MgLa2 (C2/c)
functional: HISS+SOC
calculated band gap: 0.00 eV

TiMnRhGe (F-43m), +0.8% biaxial strain in the (001) plane
functional: LAK
calculated band gap: 0.43 eV

MgZn5Te6 (P3m1), +0.8% biaxial strain in the (10-10) plane
functional: GW (G₀W₀@PBEsol)
calculated band gap: 2.11 eV

bcc Ba, (001) biaxial strain, ε = -1.5%
functional: PBEsol
calculated band gap: 0.00 eV
experiment: unstrained Ba (Im-3m): band gap = 0 eV (a metal, no gap)

RuGe2 (I4/mcm)
functional: GAM
calculated band gap: 0.00 eV

α-CuGaO2, uniaxially strained by +1.6% along [0001], zero transverse strain
functional: HSE06
calculated band gap: 2.31 eV
experiment: unstrained CuGaO2 (R-3m): band gap = 2.55 eV (powder, optical absorption)

ZrPd2O6 (P-31m), under uniaxial strain of +1% in the [1-100] direction
functional: HLE17
calculated band gap: 1.21 eV

delafossite AgInO2 (R-3m), -2% uniaxial strain along [11-20]
functional: WC
calculated band gap: 0.24 eV
experiment: unstrained AgInO2 (3-layer polytype, R-3m): band gap = 2.1 eV (powder, diffuse reflectance)

AlB2N3 (Cm), at 12 GPa
functional: HSE06
calculated band gap: 3.90 eV

LaCo2B2 (I4/mmm), (001) biaxial strain, ε = -3%
functional: r2SCAN
calculated band gap: 0.00 eV
experiment: unstrained LaCo2B2 (I4/mmm): band gap = 0 eV (metallic, no gap)

rutile SnO2 (P42/mnm)
functional: LDA
calculated band gap: 1.30 eV
experiment: band gap = 3.5 eV (n-type electrode)

MgHgSe2 (Pmn21)
functional: LAK
calculated band gap: 1.21 eV

Mg3Y6Al2In (Immm), sheared by +4.5% between the [010] and [001] axes
functional: HSE06
calculated band gap: 0.00 eV

Be2Nb (P6/mmm)
functional: HSE06
calculated band gap: 0.00 eV
experiment: Be2Nb (cubic, Fd-3m): band gap = 0 eV (a metal, no gap)

CdSb2 (I4122), +0.75% biaxial strain in the (110) plane
functional: HSE06
calculated band gap: 0.33 eV

TiSe2I2 (C2/m)
functional: HSE06+D3
calculated band gap: 1.69 eV

sinoite (Si2N2O)
functional: DD-r2SCANH
calculated band gap: 8.01 eV

cubic diamond (C)
functional: HSE06
calculated band gap: 5.34 eV
experiment: band gap = 5.5 eV (diamond)

HfVAl (P4/nmm)
functional: PBEsol+DMFT
calculated band gap: 0.00 eV

Ti2VC2Si (P3m1)
functional: HSE03
calculated band gap: 0.00 eV

Al4NP2As (P-4m2), with the lattice vectors of Ga4NP2As
functional: WC
calculated band gap: 0.80 eV

HfCuSn (F-43m)
functional: LDA
calculated band gap: 0.00 eV

YbPdCu4 (F-43m)
functional: HSE06
calculated band gap: 0.00 eV
experiment: band gap = 0 eV (a metal, no gap)

HfRuIrTl (F-43m), on the lattice of HfRuIrAl
functional: PBEsol+DMFT
calculated band gap: 0.00 eV

SiC (P42/mnm), under uniaxial strain of -2% in the [100] direction
functional: GW (G₀W₀@r2SCAN)
calculated band gap: 3.12 eV
experiment: unstrained SiC (4H, P63mc): band gap = 3.26 eV (below 5 K)

Pb7HgTe8 (Pmmm)
functional: B1WC
calculated band gap: 0.67 eV

Y2Rh3Cu (R-3m)
functional: HSE06
calculated band gap: 0.00 eV

LaYCo2Ge2Si4 (Amm2)
functional: HSE06
calculated band gap: 0.00 eV

TaNbCo2Si2 (P-4m2), -0.75% biaxial strain in the (001) plane
functional: DD-r2SCANH+SOC
remark: doubtful: the step to a band edge, which was taken from another method's bands, may not hold here
calculated band gap: 1.37 eV

CsKLuInCl6 (R3)
functional: PBE0
calculated band gap: 5.11 eV

V2ZrS5Te (P3m1)
functional: PBEsol+SOC
calculated band gap: 0.00 eV

WTi3Si4 (Pmm2)
functional: rSCAN
calculated band gap: 0.00 eV